DFT results

MnRb$_{2}$I$_{6}$ (space group Fm$\bar{3}$m), neutral point defect V$_\text{I}$, 36-atom simulation cell by HSE => calculated largest energy gap near the Fermi level 2.107 eV, M$_{tot}$ per cell 15 μ_B, largest atomic spin magnetic moment 4.341 μ_B
Al$_{5}$InAs$_{3}$Sb$_{3}$ (space group P3m1), point defect Si$_\text{In}$, 1/4 substitution by HSE => calculated largest energy gap near the Fermi level 0.507 eV, calculated energy separation between the highest filled and lowest empty states 0.000 eV
Ag$_{3}$PS$_{4}$ (space group Pmn2$_{1}$), point defect Cr$_\text{Ag}$ (site 1 of 2), 1/12 substitution by HSE => calculated largest energy gap near the Fermi level 1.397 eV, calculated energy separation between the highest filled and lowest empty states 1.397 eV, M$_{tot}$ per cell 5 μ_B, largest atomic spin magnetic moment 4.080 μ_B [observed: undoped Ag3PS4 (Pmn21): optical gap 2.43 eV (at room temperature, by diffuse reflectance)]
ordered GaSe$_{0.25}$S$_{0.75}$ (space group P$\bar{6}$m2) by DFT-LDA => calculated largest energy gap near the Fermi level 1.241 eV, calculated energy separation between the highest filled and lowest empty states 1.241 eV
RbGeF2Cl (space group P21/m), O substituting for Cl, 1 in 6 by HSE => calculated largest energy gap near the Fermi level 2.356 eV, calculated energy separation between the highest filled and lowest empty states 1.981 eV, M$_{tot}$ per cell 1 μ_B, largest atomic spin magnetic moment 0.196 μ_B
BaSbGaS$_{4}$ (space group P2$_{1}$/m), point defect Se$_\text{S}$ (site 1 of 3), 1/16 substitution by r²SCAN => calculated largest energy gap near the Fermi level 2.259 eV, calculated energy separation between the highest filled and lowest empty states 2.259 eV
HfZnMgO$_{4}$ (space group Imma), neutral point defect Zn$_\text{Mg}$, 28-atom simulation cell by DD-PBE0 => calculated largest energy gap near the Fermi level 5.455 eV, calculated energy separation between the highest filled and lowest empty states 5.455 eV
SnSi$_{6}$Ge$_{7}$ (space group Cm) by GFN1-xTB (tight binding) => calculated largest energy gap near the Fermi level 0.340 eV, calculated energy separation between the highest filled and lowest empty states 0.340 eV
thortveitite-type Sc$_{2}$Si$_{2}$O$_{7}$, point defect Pb$_\text{Sc}$, 1/6 substitution by HSE => calculated largest energy gap near the Fermi level 3.711 eV, calculated energy separation between the highest filled and lowest empty states 1.222 eV, M$_{tot}$ per cell 1 μ_B, largest atomic spin magnetic moment 0.309 μ_B
Ga7AlTe3Se5 (space group P3m1), Br substituting for Se (site 2 of 5), 1 in 15 by r²SCAN+D3(BJ) (remark: doubtful) => calculated largest energy gap near the Fermi level 0.641 eV
MgCd6Se6Te (space group R3m), neutral Cd vacancy (site 6 of 6), 42-atom cell by HSE (remark: doubtful: the run may have ended in a false, metastable or unconverged electronic or spin state) => calculated largest energy gap near the Fermi level 1.220 eV, calculated energy separation between the highest filled and lowest empty states 0.000 eV
Cd3ZnSSe3 (space group Pm), neutral Se vacancy (site 3 of 3), 32-atom cell by DD-r²SCANH => calculated largest energy gap near the Fermi level 2.629 eV, calculated energy separation between the highest filled and lowest empty states 2.629 eV
Zn$_{6}$MgTe$_{7}$ (space group R3m), neutral point defect Te$_\text{Zn}$ (site 6 of 6), 42-atom simulation cell by HSE => calculated largest energy gap near the Fermi level 1.378 eV, calculated energy separation between the highest filled and lowest empty states 1.378 eV
NbTaO$_{5}$ (space group C2), point defect N$_\text{O}$ (site 2 of 6), 5% N doping by HSE (remark: doubtful) => calculated largest energy gap near the Fermi level 1.774 eV
La$_{3}$Sr$_{3}$Na$_{3}$O$_{2}$F$_{16}$ (space group P1), middle one of the dopant pairs by MS1 => calculated largest energy gap near the Fermi level 3.783 eV, calculated energy separation between the highest filled and lowest empty states 1.995 eV
Ga$_{3}$P$_{2}$As (space group C2/m), neutral point defect V$_\text{P}$ (next to 1 As and 3 Ga), 36-atom simulation cell by HSE => calculated largest energy gap near the Fermi level 0.759 eV, calculated energy separation between the highest filled and lowest empty states 0.000 eV
theta-Al2O3 (space group C2/m), Rh substituting for Al (6-fold site), 1 in 24 by HSE => calculated largest energy gap near the Fermi level 4.737 eV, calculated energy separation between the highest filled and lowest empty states 4.737 eV [observed: undoped Al2O3 (θ, C2/m): band gap 7.4 eV]
GaNbF$_{6}$ (space group P312), neutral point defect Ga$_\text{i}$, 24-atom simulation cell by r²SCAN => calculated largest energy gap near the Fermi level 2.361 eV, calculated energy separation between the highest filled and lowest empty states 0.000 eV
double perovskite TaAlSr$_{2}$O$_{6}$ by HSE => calculated largest energy gap near the Fermi level 5.250 eV, calculated energy separation between the highest filled and lowest empty states 5.250 eV
TiMg$_{2}$O$_{4}$ (space group P4$_{1}$22), vanadium at the Mg position (6-fold site), 1/8 substitution by DD-PBE0 => calculated largest energy gap near the Fermi level 2.872 eV, calculated energy separation between the highest filled and lowest empty states 2.735 eV, M$_{tot}$ per cell 3 μ_B, largest atomic spin magnetic moment 2.237 μ_B
GeS2 (space group P42/nmc), Bi substituting for Ge, 1 in 8 by r²SCAN+D3(BJ) => calculated largest energy gap near the Fermi level 0.942 eV, calculated energy separation between the highest filled and lowest empty states 0.000 eV [observed: undoped GeS2 (amorphous): optical gap 3.07 eV]
orthorhombic perovskite ZrSrO$_{3}$ (space group Pnma), point defect Se$_\text{O}$ (site 2 of 2), 1/24 substitution by HSE => calculated largest energy gap near the Fermi level 4.229 eV, calculated energy separation between the highest filled and lowest empty states 4.229 eV
2H-SiC by TPSSh => calculated largest energy gap near the Fermi level 2.874 eV, calculated energy separation between the highest filled and lowest empty states 2.874 eV [observed: band gap 3.2 eV (2H)]
thortveitite-type Sc$_{2}$Ge$_{2}$O$_{7}$, point defect Bi$_\text{Ge}$, 1/6 substitution by HSE => calculated largest energy gap near the Fermi level 2.513 eV, calculated energy separation between the highest filled and lowest empty states 1.717 eV, M$_{tot}$ per cell 1 μ_B, largest atomic spin magnetic moment 0.245 μ_B